Calculated properties

Formula & Space group & Case & expt. & Method & Remark & Result \\
\hline
SrAl2Te4 & I422 & - & - & DFT-PBEsol & without LO-TO splitting & highest Γ-point phonon frequency 342 cm⁻¹ \\
TiRh5 & Cmmm & at 5 GPa & - & PET-MAD-S 1.6 (machine-learned potential) & - & frequency of the lowest Γ-point optical mode (negative values denote imaginary frequencies) 138.3 cm⁻¹ \\
MoCuZn & P4mm & - & - & DFT-r2SCAN & - & ρ_ab (phonon-limited, 300 K) 12.97 μΩ cm; phonon-limited electrical resistivity ρ_c at 300 K 26.22 μΩ cm; electron-phonon interaction constant lambda 0.520; mean free path l_e of conduction electrons at 300 K 7.558 nm \\
LaGa4 & I4/mmm & - & - & MACE-MPA-0 (machine-learned potential) & without LO-TO splitting & highest Γ-point phonon frequency 220 cm⁻¹ \\
Nb3Ti2Mo4 & P-3m1 & - & - & SCAN & doubtful & DOS near E_F (about ±0.2 eV) 1.007 states/eV per atom \\
BaLaCu2Sb2 & P-3m1 & - & - & vdW-DF3-opt2 & - & DOS near E_F (about ±0.2 eV) 0.588 states/eV per atom \\
ordered Hf0.2Zr0.8Se2 & P-3m1 & - & - & r2SCAN+rVV10 & without LO-TO splitting & highest Γ-point phonon frequency 266 cm⁻¹ \\
low-pressure magnesium boron nitride & - & ε_[1-100] = +3%, uniaxial & - & DFT-PBEsol & doubtful & low-frequency dielectric constant 9.5 \\
SrMn2Sb2 & P-3m1 & -1% (0001) biaxial strain & - & DFT-PBEsol & not the ground state & atomic volume 24.5 Å³/atom \\
B4PAs2Sb & Pmm2 & +0.5% (100) biaxial strain & - & DFT-PBEsol & - & calculated minimum direct energy gap 0.583 eV \\
3C-SiC & F-43m & - & volume = 10.35 Å³/atom (diffraction) & DFT (LDA) & - & atomic volume 10.1 Å³/atom \\
TiAgAl2 & Fm-3m & - & - & EAM (force field) & - & atomic volume 18.1 Å³/atom \\
1T-HfSe2 & P-3m1 & -0.8% uniaxial strain along [11-20] & - & r2SCAN+D3(BJ) & - & mean strain normal to the load axis 0.148 % \\
Ag2AlAsS4 & P1 & +0.8% (001) biaxial strain & - & PET-MAD-S 1.6 (machine-learned potential) & without LO-TO splitting & highest Γ-point phonon frequency 493 cm⁻¹ \\
Sc2MnNiAu8 & I4/mmm & - & - & DFT-r2SCAN & - & volumetric mass density 14.22 g/cm^3; mean nearest-neighbor separation 2.793 Å; unit-cell parameter a 4.909 Å; c lattice constant 17.25 Å; mean distance between the nickel site and the 10 closest atoms 2.807 Å \\
CaCoAgGe2 & F222 & - & - & optB86b-vdW & - & net spin moment 0.19 μB/atom \\
MgSnZn3O5 & Imm2 & - & - & DFT-r2SCAN & - & atomic volume 13.0 Å³/atom \\
NbAuAl & P63/mmc & - & - & r2SCAN-L & - & DOS near E_F (about ±0.2 eV) 0.682 states/eV per atom \\
TaCdAg & P4/nmm & - & - & PET-OMat-S (machine-learned potential) & - & frequency of the lowest Γ-point optical mode (negative values denote imaginary frequencies) 22.37 cm⁻¹ \\
CaPdAgGa & R3m & - & - & DFT-PBEsol & without LO-TO splitting & highest Γ-point phonon frequency 202 cm⁻¹ \\
CoPt2Ni & P2/m & - & - & SevenNet-l3i5 (machine-learned potential) & - & frequency of the lowest Γ-point optical mode (negative values denote imaginary frequencies) 28.08 cm⁻¹ \\
CsCl & P63/mmc & - & - & DFT-HSE06 & - & frequency of the lowest Γ-point optical mode (negative values denote imaginary frequencies) 36.38 cm⁻¹ \\
InGa2Sn & P4/mmm & - & - & WC & - & atomic volume 22.1 Å³/atom \\
tetragonal scheelite BiVO4 & I41/a & -2% biaxial strain in the (001) plane & - & r2SCAN+D3(BJ)-ATM & - & calculated minimum direct energy gap 2.450 eV \\
W2RuIr & I4/mmm & - & - & DFT-r2SCAN & - & ρλ figure of merit for basal-plane transport 5.121 10⁻¹⁶ Ω m²; c-axis resistivity scaling figure of merit (ρ_0λ) 8.845 10⁻¹⁶ Ω m² \\
CoNi3 & R-3m & (0001) plane strained biaxially by +2.4%, remaining dimensions unchanged & unstrained CoNi3 (Fm-3m): ordered moment = 1.9 μB (for Co, neutron diffraction) & DFT (LDA) & - & DOS near E_F (about ±0.2 eV) 1.403 states/eV per atom; mean Fermi velocity ⟨v_F⟩ 2.616 10⁵ m/s; spin polarization around the Fermi energy -74.80 %; highest spin moment of any atom 1.661 Bohr magnetons \\
V3Ru & Pm-3n & - & - & DFT-r2SCAN & - & volumetric mass density 7.902 g/cm^3; mean nearest-neighbor separation 2.442 Å; unit-cell parameter a 4.743 Å; mean distance between the ruthenium site and the 12 closest atoms 2.651 Å \\
Be2Zn3Se4Te & Imm2 & - & - & DFT-PBEsol & - & CBM effective mass 0.15 mₑ \\
Mn3N & P-6m2 & - & - & DFT (LDA) & without LO-TO splitting & highest Γ-point phonon frequency 625 cm⁻¹ \\
ordered ZnS0.2Se0.8 & R3m & +1.2% (11-20) biaxial strain & - & DFT-r2SCAN & - & atomic volume 22.4 Å³/atom \\
La3As2S & P-3m1 & - & - & DFT-r2SCAN & - & volumetric mass density 5.839 g/cm^3; mean nearest-neighbor separation 3.038 Å; unit-cell parameter a 4.324 Å; c lattice constant 10.51 Å; mean distance between the lanthanum site and the 6 closest atoms 3.050 Å \\
ReFe4 & I4/mmm & - & - & rVV10 & - & net spin moment 1.77 μB/atom \\